Simulation summary

We ran r2SCAN meta-GGA on trigonal KNaCu₂Se₂ in P3̄m1 (-3% biaxial strain parallel to (0001), zero out-of-plane strain) (remark: without LO-TO splitting) and found that its highest-frequency Γ mode without LO–TO splitting is 246 cm^-1.
When Al2SiTe in I-42d (+0.75% shear strain between [001] and [100]) is calculated with PBE0 (remark: without LO-TO splitting), the highest-frequency Γ mode without LO–TO splitting is 477 cm^-1.
We ran r2SCAN meta-GGA on monoclinic Mo₃Cu in P2/m (remark: without LO-TO splitting) and found that its highest-frequency Γ mode without LO–TO splitting is 234 cm^-1.
When InAlPAs in R3m is calculated with GGA-PBEsol (remark: without LO-TO splitting), the highest-frequency Γ mode without LO–TO splitting is 429 cm^-1.
When TiPt4Al3 in I4/mmm is calculated with MACE-MPA-0 (machine-learned potential) (remark: without LO-TO splitting), the highest-frequency Γ mode without LO–TO splitting is 332 cm^-1.
When rhombohedral BaBi₂Al₂O₇ in R32 (-1.5% (0001) biaxial strain) is calculated with HSE06 hybrid DFT (remark: without LO-TO splitting), the highest-frequency Γ mode without LO–TO splitting is 929 cm^-1.
We ran r2SCAN meta-GGA on rhombohedral CdBeZn₂S₄ in R3m (remark: without LO-TO splitting) and found that its highest-frequency Γ mode without LO–TO splitting is 600 cm^-1.
We ran GGA-PBEsol on tetragonal Mg₄Mn₄Si₃Ge in I4mm (remark: not the ground state; without LO-TO splitting) and found that its highest-frequency Γ mode without LO–TO splitting is 377 cm^-1.
When LaNiO4 in P-1 (-2% uniaxial strain along [001]) is calculated with PET-OMat-S (machine-learned potential) (remark: without LO-TO splitting), the highest-frequency Γ mode without LO–TO splitting is 819 cm^-1.
We ran PET-OMat-S (machine-learned potential) on Ti3NbZn2 in P4/mmm (remark: without LO-TO splitting) and found that its highest-frequency Γ mode without LO–TO splitting is 248 cm^-1.
We ran HSE06 hybrid DFT on cubic Sr₃InO in Pm3̄m (+2% biaxial strain parallel to (001), zero out-of-plane strain) (remark: without LO-TO splitting) and found that its highest-frequency Γ mode without LO–TO splitting is 220 cm^-1.
We ran r2SCAN meta-GGA on chalcopyrite silver indium telluride (-2.4% (100) biaxial strain) (remark: without LO-TO splitting) and found that its highest-frequency Γ mode without LO–TO splitting is 170 cm^-1. In the lab, unstrained AgInTe2 (I-42d) shows a highest zone-centre phonon of 168 cm⁻¹ (far-infrared reflectivity).
We ran PET-OMAD-S (machine-learned potential) on SrTaP2O8 in C2/m (+1% biaxial strain in the (001) plane) (remark: without LO-TO splitting) and found that its highest-frequency Γ mode without LO–TO splitting is 1165 cm^-1.
When rhombohedral Ba₂CdCu in R3m is calculated with HSE06 hybrid DFT (remark: without LO-TO splitting), the highest-frequency Γ mode without LO–TO splitting is 130 cm^-1.
We ran GGA-PBEsol on black orthorhombic cesium lead triiodide (+1% (001) biaxial strain) (remark: without LO-TO splitting) and found that its highest-frequency Γ mode without LO–TO splitting is 115 cm^-1.
When tetragonal Au₄Si in I4̄2m is calculated with r2SCAN meta-GGA (remark: without LO-TO splitting), the highest-frequency Γ mode without LO–TO splitting is 314 cm^-1.
We ran r2SCAN+rVV10 on TlHSe in Pm (remark: without LO-TO splitting) and found that its highest-frequency Γ mode without LO–TO splitting is 2313 cm^-1.
We ran GGA-PBEsol on alpha-V2O5 in Pmmn (+2.25% shear strain between [010] and [100]) (remark: without LO-TO splitting) and found that its highest-frequency Γ mode without LO–TO splitting is 1032 cm^-1. In the lab, unstrained V2O5 (Pmmn) shows a highest zone-centre phonon of 992 cm⁻¹ (Raman spectroscopy).
When cubic NiAlAs in F4̄3m is calculated with DFT-LDA (remark: without LO-TO splitting), the highest-frequency Γ mode without LO–TO splitting is 277 cm^-1.
We ran GGA-PBEsol on orthorhombic Mo₂Pt₃Ag₃ in Amm2 (remark: without LO-TO splitting) and found that its highest-frequency Γ mode without LO–TO splitting is 218 cm^-1.
When trigonal ZrHf₃Al₂C₂ in P3m1 is calculated with PET-OMAD-S (machine-learned potential) (remark: without LO-TO splitting), the highest-frequency Γ mode without LO–TO splitting is 596 cm^-1.
We ran r2SCAN meta-GGA on monoclinic Li₂TlAlSe₂S₂ in C2 (remark: without LO-TO splitting) and found that its highest-frequency Γ mode without LO–TO splitting is 448 cm^-1.
When Cl in P21/c (at 1.5 GPa) is calculated with DFT-LDA (remark: without LO-TO splitting), the highest-frequency Γ mode without LO–TO splitting is 430 cm^-1. In experiments on Cl (Cmce) at ambient pressure, the highest zone-centre phonon is 539 cm⁻¹ (Raman spectroscopy).
We ran r2SCAN+D3(BJ) on trigonal Pt₃SSe₂Te₃ in P3m1 (under uniaxial strain of +3% in the [11̄00] direction, other dimensions fixed) (remark: without LO-TO splitting) and found that its highest-frequency Γ mode without LO–TO splitting is 274 cm^-1.
We ran GGA-PBEsol on monoclinic In₂Sc₃N₅ in C2/m (remark: without LO-TO splitting) and found that its highest-frequency Γ mode without LO–TO splitting is 583 cm^-1.
When tetragonal Ti₂Ir₂BiSb in P4̄m2 is calculated with HSE06 hybrid DFT (remark: without LO-TO splitting), the highest-frequency Γ mode without LO–TO splitting is 277 cm^-1.
We ran PET-OMAD-S (machine-learned potential) on monoclinic AlGaAsSb in Cc (remark: without LO-TO splitting) and found that its highest-frequency Γ mode without LO–TO splitting is 337 cm^-1.
We ran GGA-PBEsol on monoclinic NaSr₂LaTe₄ in P2/m (remark: without LO-TO splitting) and found that its highest-frequency Γ mode without LO–TO splitting is 157 cm^-1.
We ran r2SCAN meta-GGA on orthorhombic TiVSn₂O₈ in Immm (remark: without LO-TO splitting) and found that its highest-frequency Γ mode without LO–TO splitting is 791 cm^-1.
When B1 barium telluride (+3% (110) biaxial strain) is calculated with rev-vdW-DF2 (remark: without LO-TO splitting), the highest-frequency Γ mode without LO–TO splitting is 96 cm^-1.
We ran GGA-PBEsol on tetragonal Zr₃NbV₄Ge₄ in I4mm (remark: without LO-TO splitting) and found that its highest-frequency Γ mode without LO–TO splitting is 317 cm^-1.
When triclinic Mg₅ZnS₂Se₂Te₂ in P1 is calculated with HSE06 hybrid DFT (remark: without LO-TO splitting), the highest-frequency Γ mode without LO–TO splitting is 335 cm^-1.